Calculated properties

rhombohedral AlGaO<sub>3</sub> [R32], neutral point defect F<sub>i</sub>, 40-atom cell by LAK → computed largest gap near E<sub>F</sub> 4.702 eV, computed HOMO-LUMO energy gap ΔE<sub>HL</sub> 0.000 eV; vs experiment: AlGaO3 (alloy, R-3c): band gap 6.45 eV (film, XPS energy-loss onset)